First-principles data

| Formula | Symmetry | System | Method | Computed band gap [eV] | experiment |
|---|---|---|---|---|---|
| Tl2Hg3Te4 | C2/c | at the r2SCAN+rVV10 geometry | G₀W₀@HSE06 | 1.52 | optical gap 0.9 eV (at an unstated temperature) |
| cubic double perovskite Ba2MgWO6 | - | single point on the r2SCAN geometry | DFT-HSE06 | 4.34 | - |